Computed values

cesium gallium telluride (CsGaTe₂) [C2/c] | DD-r2SCANH with spin-orbit coupling | calculated band-gap energy 2.5 eV
SrLaI4 [C2/c] | r2SCAN+rVV10 | calculated band-gap energy 0.0 eV
Zr2PH2 [P-3m1] | DFT (r2SCAN) | calculated band-gap energy 0.0 eV
vacancy-ordered double perovskite thallium zirconium chloride | hybrid DFT (HSE06) | calculated band-gap energy 4.7 eV
AlGeHSr [P3m1] | hybrid DFT (HSE06) | calculated band-gap energy 1.2 eV
mercury chloride (Hg₃Cl₂) [C2/m] | hybrid DFT (HSE06) | calculated band-gap energy 1.4 eV
β-manganese selenide | hybrid DFT (HSE06) | calculated band-gap energy 3.3 eV; vs expt.: MnSe (F-43m): band gap 3.4 eV (film)
aluminum nitride [Fm-3m] | hybrid DFT (HSE06) | calculated band-gap energy 6.1 eV; vs expt.: AlN (P63mc): band gap 6.02 eV (298 K, direct)
CSbZr₂ [P6₃/mmc] | DFT (r2SCAN) | calculated band-gap energy 0.0 eV
AgBiS2 [R-3m] | hybrid DFT (HSE06) | calculated band-gap energy 1.1 eV; vs expt.: AgBiS2 (alloy, Fm-3m): band gap 0.98 eV (295 K, UV-Vis-NIR absorption)
intermetallic Ti₂NbAu [P4₂/mmc] | r2SCAN+rVV10 | calculated band-gap energy 0.0 eV
boron sulfide [P-6c2] | hybrid DFT (HSE06) | calculated band-gap energy 2.8 eV; vs expt.: B2S3 (phase not stated): band gap 3.7 eV
Cu₄LaOP [Cmcm] | DFT-PBEsol | calculated band-gap energy 0.0 eV
lithium boron nitride [P4₂/mnm] | DD-r2SCANH | calculated band-gap energy 5.9 eV
potassium sodium niobium oxide (KNa₂Nb₃O₉) [P3c1] | DD-r2SCANH with spin-orbit coupling | calculated band-gap energy 4.6 eV
HgAs2O6 [P-31m] | HSE06+D3 | calculated band-gap energy 2.8 eV
cesium lithium vanadium oxide (Cs₂LiVO₄) [Cmc2₁] | DD-r2SCANH with spin-orbit coupling | calculated band-gap energy 7.5 eV; vs expt.: optical gap 3.7 eV (at an unstated temperature, by diffuse reflectance, on a polycrystalline sample)
3R-MoTe2 [R3m] | hybrid DFT (HSE06) | calculated band-gap energy 1.3 eV; vs expt.: MoTe2 (phase not stated): band gap 1.0 eV (layer-type structure)
Ba₂GeO₆Sn [Fm-3m] | DD-r2SCANH with spin-orbit coupling | calculated band-gap energy 2.6 eV
Br₂I₃LiNa₂ [C2/m] | r2SCAN+rVV10 | calculated band-gap energy 2.1 eV
potassium hexabromopalladate(IV) [Fm-3m] | hybrid DFT (HSE06) | calculated band-gap energy 1.3 eV
CaPdSi3 [I4mm] | DFT-PBEsol | calculated band-gap energy 0.0 eV
antifluorite rubidium telluride | DD-RSH-CAM with spin-orbit coupling | calculated band-gap energy 3.8 eV; vs expt.: Rb2Te (phase not stated): band gap 3.3 eV
hydrogen silsesquioxane [Fdd2] | hybrid DFT (HSE06) | calculated band-gap energy 8.4 eV
Y2WO6 [C2/c] | hybrid DFT (HSE06) | calculated band-gap energy 4.0 eV
TlICl [I4/mmm] | hybrid DFT (HSE06) | calculated band-gap energy 2.5 eV
CsTaTe3 [P63/mmc] | DFT (r2SCAN) | calculated band-gap energy 0.0 eV
Br₂Cl₂K₂Mg [I4/mmm] | hybrid DFT (HSE06) | calculated band-gap energy 5.7 eV
lithium aluminum hydride [I-4] | DFT (r2SCAN) | calculated band-gap energy 5.7 eV
tin rhenium selenide (Sn₂Re₆Se₁₁) [R-3c] | hybrid DFT (HSE06) | calculated band-gap energy 1.5 eV
magnesium palladium chloride (MgPdCl₅) [P-1] | r2SCAN+rVV10 | calculated band-gap energy 0.4 eV
BaBC3N3(CN) [C2/m] | hybrid DFT (HSE06) | calculated band-gap energy 4.7 eV